- thortveitite-type indium disilicate, tungsten dopant on an indium site, substituted fraction x = 1/6: HSE06 (remark: doubtful: two programs disagree under PBEsol) largest spin moment on one atom 1.722 μB
- CuNiO2 in C2/m, (100) face, film 9.7 angstroms in thickness: r²SCAN+rVV10 (remark: doubtful) largest spin moment on one atom 1.554 μB
- LaCrO3 in R-3c: r²SCAN largest spin moment on one atom 2.743 μB; vs experiment: LaCrO3 (Pnma): ordered moment = 2.8 μB (powder, for Cr, neutron diffraction)
- Gd3BiO7 in Cmcm: EV93 largest spin moment on one atom 6.751 μB
- Fr3FeF6 in Fm-3m, (110) face, film 13.5 angstroms in thickness: sX-LDA largest spin moment on one atom 4.601 μB
- PbCuF4 in C2/m, (100) surface, 11.7 Å film: HSE06 largest spin moment on one atom 0.799 μB
- perovskite gadolinium scandate: SCAN+rVV10 largest spin moment on one atom 6.836 μB
- neptunium tribromide (NpBr3) in P63/m, (0001) face, film 4.4 angstroms in thickness: HSE06 largest spin moment on one atom 3.767 μB
- Rh2O3(II)-type iron(III) oxide, zinc dopant on an iron site, substituted fraction x = 1/16: r²SCAN largest spin moment on one atom 4.079 μB
- MnTa2S4Se2 in P3m1, vanadium dopant on a tantalum site (site 1 of 2), substituted fraction x = 1/8: r²SCAN (remark: not the ground state) largest spin moment on one atom 3.360 μB
- K3NiO2 in P42/mnm, (100) face, film 9.0 angstroms in thickness: r²SCAN largest spin moment on one atom 0.853 μB
- BaCo3NiO8 in R-3m: r²SCAN largest spin moment on one atom 0.280 μB
- beta-thulium disilicate, (110) face, film 5.3 angstroms in thickness: PBEsol (remark: not the ground state) largest spin moment on one atom 1.758 μB
- BaCa3Sr2Fe2O12 in P-4: PBEsol largest spin moment on one atom 2.283 μB
- BaCuCrTe3 in P21/m, (010) face, film 4.2 angstroms in thickness: PBEsol+SOC largest spin moment on one atom 3.144 μB, largest orbital moment on one atom, in size 0.022 μB
- Tl2ReCl6 in Fm-3m: PBEsol (remark: not the ground state) largest spin moment on one atom 1.874 μB
- double perovskite Sc2MnNiO6, (010) face, film 8.0 angstroms in thickness: r²SCAN (remark: not the ground state) largest spin moment on one atom 2.671 μB
- Sm2CN2O2 in P-3m1, (11-20) face, film 9.5 angstroms in thickness: PBEsol largest spin moment on one atom 4.950 μB
- Ti2Fe2IrRhAl2 in P-4m2, neutral iridium on the aluminum site, 32 atoms per supercell: PBEsol largest spin moment on one atom 0.520 μB
- Y2MnNiO6 in C2/m: PBEsol largest spin moment on one atom 2.647 μB; vs experiment: Y2MnNiO6 (P21/c): ordered moment = 3.12 μB (for Mn, 10 K, neutron powder diffraction)
- FeTa2S6 in C2/m: HSE06 largest spin moment on one atom 2.529 μB
- perovskite InCrO3, (100) face, film 5.4 angstroms in thickness: HSE06 (remark: not the ground state) largest spin moment on one atom 2.508 μB
- Ta2VO6 in P42/mnm: sX-LDA (remark: not the ground state) largest spin moment on one atom 2.654 μB
- Li9Mg2CoO3 in P-3m1: r²SCAN largest spin moment on one atom 1.899 μB
- Ni2Mo3O8 in P63mc, Sb substituting for Ni (6-fold site), 1 in 4: TASK (remark: doubtful: the cells may differ in a second way, such as a distortion that only some of them made, so their differences needn't come from the stated change) largest spin moment on one atom 1.662 μB
- ilmenite nickel(II) titanate: HISS (remark: not the ground state) largest spin moment on one atom 1.768 μB; vs experiment: ordered moment = 2.2 μB (trigonal, for Ni, 4.2 K)
- gadolinium phosphide (GdP), slab cut parallel to the (001) plane, thickness of about 8 Å, with substitution of the outermost Gd by Zr: HSE06 largest spin moment on one atom 6.892 μB
- ZrVO4 in C2/m: r²SCAN largest spin moment on one atom 0.794 μB
- Mg2Cr2O7 in C2/m, (110) face, film 4.9 angstroms in thickness: HSEsol largest spin moment on one atom 0.879 μB
- HgCoC4N4Se4 in I-4: PBEsol+SOC largest spin moment on one atom 2.415 μB, largest orbital moment on one atom, in size 0.149 μB
- FeCo8Ni3 in P-31m, (10-10) face, film 7.4 angstroms in thickness: HSE06 largest spin moment on one atom 3.189 μB
- TiAgF6 in P-1: SOGGA largest spin moment on one atom 0.589 μB